Ba1 Pd1 Sn4 in Cmcm
functional: DFT-r2SCAN
width of hyperbolic range: 0.00 eV
mean interband ε2 from 800 to 2500 nm: 50

Fe7Pt in Im-3m
functional: DFT-r2SCAN
interband ε2 (0.5 eV): 67
interband ε2 (0.75 eV): 38
interband ε2 (1 eV): 25
interband ε2 (1.25 eV): 27
interband ε2 (1.5 eV): 22
interband ε2 (2 eV): 20

Ba2CmReO6 in Fm-3m
functional: DFT-r2SCAN
reflectance (450 nm): 17 %
reflectance (550 nm): 16 %
reflectance (633 nm): 16 %
reflectance (650 nm): 16 %

C₄H₈N₁₀O₆ in P2₁/c
functional: r2SCAN+rVV10
volume: 9.1 Å³/atom
lab value: volume = 9.78 Å³/atom (173 K, diffraction)